With rigid-ion Morse (force field), we obtain for tetragonal Ca1 O2 Zn1 [P-4m2] ((001) in-plane biaxial strain of +1.5%) (remark: doubtful: it relaxed to a cell whose proportions differ from the given one's by over 8%) an energy relative to the unstrained cell of 5.299 meV/atom and a mean in-plane stress, positive in tension of 4.563 GPa. Calculations on trigonal Cd2 S5 Se3 Zn6 [P3m1] with MACE-MPA-0 (machine-learned potential) yield a shear modulus (Hill average) of 21.76 GPa, a Young's modulus (Hill average) of 57.88 GPa, an elastic constant C11 of 88.59 GPa, an elastic constant C12 of 42.10 GPa, an elastic constant C13 of 34.33 GPa and an elastic constant C33 of 113.8 GPa. Calculations on GaBi [R-3m] with DFT-PBEsol (remark: doubtful: it includes the strain energy of another functional's geometry) yield an energy relative to the CsCl type structure of 47.10 meV/atom. Calculations on hexagonal sodium peroxide [P-62m] ((11-20) in-plane biaxial strain of -1.6%) with DFT-PBE yield a static dielectric constant of 5.8. With PET-MAD-S 1.6 (machine-learned potential), we obtain for cubic B1 F4 I1 Sr1 [F-43m] a formation energy of -3.04 eV/atom. With DFT-PBE, we obtain for tetragonal Ir1 Mn6 N2 Pt1 [P4/mmm] (remark: doubtful) a density of states within about 0.2 eV of the Fermi level of 0.727 states/eV per atom, a spin polarisation near the Fermi level of 25.04 % and a largest spin moment on one atom of 3.281 μB. Calculations on cubic Ba2 O6 Ti1 Zr1 [Fm-3m] (-0.5% uniaxial deformation along [111]) with rigid-ion Morse (force field) yield an energy relative to the unstrained cell of 0.283 meV/atom and a uniaxial stress, positive in tension of -1.298 GPa. With DFT-PBEsol, we obtain for TiSiC2 [P63mc] a mean electron effective mass of 0.68 m_e. Calculations on tetragonal Hg4 S1 Te3 [P-4m2] with Stillinger-Weber (force field) yield a volume of 31.3 Å³/atom. Calculations on monoclinic B3 In1 N4 [C2/m] with TPSS yield a density of states within about 0.4 eV of the Fermi level of 0.114 states/eV per atom. Calculations on tetragonal PTO [P4mm] (+1.6% uniaxial deformation along [110]) with DFT-PBE (remark: doubtful: it relaxed to a cell whose proportions differ from the given one's by over 8%) yield an energy relative to the unstrained cell of 1.794 meV/atom and a uniaxial stress, positive in tension of 2.543 GPa. With LDA (VWN), we obtain for trigonal C1 Ge1 Si2 [P3m1] (-3.6% [0001] uniaxial strain, lateral dimensions fixed) a density of states within about 0.2 eV of the Fermi level of 0.201 states/eV per atom and a mean Fermi velocity of 4.675 10⁵ m/s. With DFT-PBE, we obtain for WMo2 [Fmmm] (on the lattice of NbMo2) a mean distance to the nearest neighbour of 2.762 Å and a mean distance from the W site to its 8 nearest neighbours of 2.777 Å. With PBE+U, we obtain for orthorhombic F7 Mg1 Mn1 Na2 [Imma] a lattice constant a of 7.188 Å, a lattice constant b of 10.35 Å and a lattice constant c of 7.683 Å. Calculations on CaF2 [Fm-3m] (+0.5% uniaxial strain along [001]) with GW (G0W0 from PBE) yield a calculated band gap of 10.38 eV. When unstrained CaF2 (Fm-3m) is measured, the band gap is 12.0 eV (approximate value). With DFT-PBE, we obtain for hexagonal magnesium diboride a resistivity times mean free path, ρλ (in the basal plane) of 8.449 10⁻¹⁶ Ω m² and a resistivity times mean free path, ρλ (along c) of 10.60 10⁻¹⁶ Ω m². Calculations on LiAg2H6 [P321] with SevenNet-0 (machine-learned potential) (remark: doubtful: it relaxed to a cell whose proportions differ from the given one's by over 8%) yield a volume of 9.6 Å³/atom. With DFT-r2SCAN, we obtain for monoclinic O9 Pb3 Ti2 Zr1 [Pm] (applied [100]–[010] shear of +3%) an energy relative to the unstrained cell of 2.151 meV/atom and a shear stress of 1.798 GPa. With PW91, we obtain for B2AsSb [P3m1] (-0.8% biaxial strain in the (0001) plane) (remark: without LO-TO splitting) a highest zone-center phonon frequency of 653 cm-1. With DFT-r2SCAN, we obtain for tetragonal Fe2 O5 Sr1 Y1 [I4/mmm] a net magnetic moment of 0.00 μB/atom. Calculations on FeNiGe [P63/mmc] (+2.4% biaxial strain in the (11-20) plane, other dimensions held) with DFT (LDA) yield a net magnetic moment of 0.60 μB/atom. With DFT-PBEsol, we obtain for CsCl-type iron monoaluminide ((110) in-plane biaxial strain of -1%) a calculated band gap of 0.00 eV. In the lab, unstrained FeAl (Pm-3m) shows a band gap of 0 eV (metallic, no gap). Calculations on rhombohedral Hf1 N5 Nb2 Ta2 [R-3m] with vdW-DF-cx yield a formation energy of -1.50 eV/atom. With DFT-r2SCAN, we obtain for orthorhombic C3 Ta2 Ti1 [Immm] ((010) in-plane biaxial strain of -1.5%) a density of states within about 0.2 eV of the Fermi level of 0.285 states/eV per atom. Calculations on rhombohedral As3 Ga7 N3 P1 [R3m] with MACE-MPA-0 (machine-learned potential) yield a volume of 17.9 Å³/atom. Calculations on HfZr2SiO8 [Pmm2] with DFT-PBEsol yield a formation energy of -3.06 eV/atom. With DFT-PBE, we obtain for orthorhombic Hg1 Se4 Te1 Zn4 [Imm2] ((001) in-plane biaxial strain of -1.2%) a hole mass (harmonic mean over directions) of 0.119 m_e, an energy relative to the unstrained cell of 1.596 meV/atom and a mean in-plane stress, positive in tension of -0.772 GPa. Calculations on trigonal Ag6 Al3 Au5 [P3m1] with SevenNet-0 (machine-learned potential) yield a shear modulus (Hill average) of 10.95 GPa, a Young's modulus (Hill average) of 31.68 GPa, an elastic constant C11 of 102.3 GPa, an elastic constant C12 of 89.15 GPa, an elastic constant C13 of 93.10 GPa and an elastic constant C33 of 143.2 GPa. Calculations on NbMo3N4 [P2/m] (-1.5% uniaxial strain along [001]) with DFT-PBEsol yield a density of states within about 0.2 eV of the Fermi level of 0.462 states/eV per atom, an energy relative to the unstrained cell of 5.209 meV/atom and a uniaxial stress, positive in tension of -11.13 GPa. With DFT-PBE, we obtain for MnP-type palladium monogermanide (applied [100]–[001] shear of +1.2%) a calculated band gap of 0.00 eV. Calculations on cubic vanadium monocarbide with DFT-r2SCAN yield a volume of 9.0 Å³/atom. Experimentally, it has a volume of 9.14 Å³/atom (diffraction). With SevenNet-l3i5 (machine-learned potential), we obtain for monoclinic Al1 Ga2 N6 Sc3 [Cm] ((100) in-plane biaxial strain of -0.8%) an energy relative to the unstrained cell of 1.586 meV/atom and a mean in-plane stress, positive in tension of -2.555 GPa.